DFT results

Calculations on monoclinic ordered PbSe0.6Te0.4 (C2/m, monoclinic) (-0.8% biaxial strain in the (0001) plane) with rev-vdW-DF2 yield an atomic volume of 32.5 Å^3/atom.
Calculations on orthorhombic K2MnPI (Ima2, orthorhombic) (+3% biaxial strain in the (100) plane) with PBE (remark: not the ground state) yield a magnetization M of 1.00 μ_B/atom.
Calculations on BiRuTi2O6 (R3) with SevenNet-l3i5 (machine-learned potential) (remark: without LO-TO splitting) yield a highest optical phonon frequency at Γ of 561 1/cm.
Calculations on rhombohedral cuprous aluminate (R3m, rhombohedral) with MACE-MPA-0 (machine-learned potential) yield a bulk modulus B of 112 GPa. In the lab, CuAlO2 (R-3m) shows a bulk modulus of 200 GPa (high-pressure X-ray diffraction).
Calculations on Ta2VC3 (P-3m1) (-1.6% uniaxial strain along [0001]) with PBE yield an a of 3.128 Å, a length of lattice vector c of 7.406 Å, a density of 11.88 g/cm^3, an average nearest-neighbor distance ⟨d_NN⟩ of 2.172 Å, a shortest center-to-vertex distance in the Ta coordination polyhedron of 2.193 Å and a longest Ta–X distance (X = first-shell neighbor) of 2.234 Å.
With r2SCAN+D3(BJ)-ATM, we obtain for monoclinic YScSi2O7 (C2, monoclinic) (+1.2% biaxial strain in the (001) plane) an effective mass of electrons of 1.98 m0.
With PBEsol, we obtain for Ti2InC MAX phase (+0.75% biaxial strain in the (11-20) plane) an atomic volume of 14.8 Å^3/atom.
Calculations on monoclinic ordered In0.5Ga0.5AlO3 (Cm, monoclinic) (+1% biaxial strain in the (001) plane) with PET-MAD-S 1.6 (machine-learned potential) yield an E_strained − E_unstrained of 0.816 meV atom⁻¹ and a mean in-plane normal stress in the tension-positive convention of 1.179 GPa.
Calculations on Ge3N4 (P31c) (-0.8% biaxial strain in the (0001) plane) with r2SCAN yield an atomic volume of 12.3 Å^3/atom.
With GFN1-xTB (tight binding), we obtain for trigonal ordered W0.5Mo0.5S1.5Se0.5 (P3m1, trigonal) (+1% biaxial strain in the (0001) plane, other dimensions held) an E_strained − E_unstrained of 2.247 meV atom⁻¹ and a mean in-plane normal stress in the tension-positive convention of 1.990 GPa.
With LDA, we obtain for monoclinic AgGaSSe (Pm, monoclinic) an electronic density of states near the Fermi level (within about 0.2 eV) of 0.363 states/eV per atom.
With PBEsol, we obtain for tetragonal ordered BaTi0.5Zr0.5O3 (P4/mmm, tetragonal) an elastic stiffness constant C33 of 324.5 GPa, an elastic stiffness constant C44 of 99.42 GPa, a polycrystalline Poisson's ratio ν (Hill average) of 0.242, a longitudinal acoustic velocity (polycrystalline average) of 7.056 km/s, a polycrystalline transverse sound velocity of 4.118 km/s and a Debye temperature derived from elastic moduli of 569.4 K.
Calculations on monoclinic SrC2N2S2 (C2/c, monoclinic) with PBE yield an atomic volume of 19.9 Å^3/atom. When it is measured, the volume is 19.12 Å³/atom (diffraction).
With LDA, we obtain for rhombohedral ordered AlAs0.75Sb0.25 (R3m, rhombohedral) (+2.4% biaxial strain in the (10-10) plane) (remark: doubtful: the gap is so narrow that the bands may be inverted) a directionally averaged hole effective mass (harmonic mean) of 0.208 m0.
Calculations on rhombohedral Hf4VC5 (R-3m, rhombohedral) with PBE yield an electronic density of states near the Fermi level (within about 0.2 eV) of 0.283 states/eV per atom.
Calculations on orthorhombic CuInPCl (I2_12_12_1, orthorhombic) (+1% biaxial strain in the (001) plane) with PBEsol yield a longest P–X distance (X = first-shell neighbor) of 2.477 Å.
With PBE, we obtain for orthorhombic ordered HgS0.5Se0.5 (Pmn2_1, orthorhombic) a calculated bandgap energy of 0.00 eV.
With PBEsol, we obtain for orthorhombic ordered W0.25Mo0.75C (Imm2, orthorhombic) (+4.5% shear strain between [001] and [010]) an average nearest-neighbor distance ⟨d_NN⟩ of 2.138 Å, a shortest center-to-vertex distance in the C coordination polyhedron of 2.133 Å and a longest C–X distance (X = first-shell neighbor) of 2.243 Å.
Calculations on beta-gallium selenide (+2.4% biaxial strain in the (0001) plane) with LDA yield a lowest q = 0 optical phonon frequency ν_opt (minus sign if imaginary) of 19.48 1/cm.
Calculations on rutile GeO2 (P42/mnm) with rigid-ion Morse (force field) yield an atomic volume of 9.4 Å^3/atom. When it is measured, the volume is 9.26 Å³/atom (diffraction).
With SCAN, we obtain for a 2D form of CdSnI4 an ionization energy of 6.07 eV.
Calculations on monoclinic FeCoPd2B4 (Pm, monoclinic) with SevenNet-l3i5 (machine-learned potential) (remark: doubtful: it relaxed to a cell whose proportions differ from the given one's by over 8%) yield a formation enthalpy of -0.21 eV atom⁻¹.
With r2SCAN+rVV10, we obtain for hexagonal tungsten disulfide (P6_3/mmc, hexagonal) (on the lattice of WSe2) a calculated bandgap energy of 0.63 eV. Experimentally, unstrained WS2 (P63/mmc) has a band gap of 1.35 eV (indirect).
Calculations on monoclinic ordered Cd0.5Zn0.5WO4 (P2, monoclinic) (+1.5% uniaxial strain along [010]) with LDA yield an effective mass of electrons of 1.74 m0.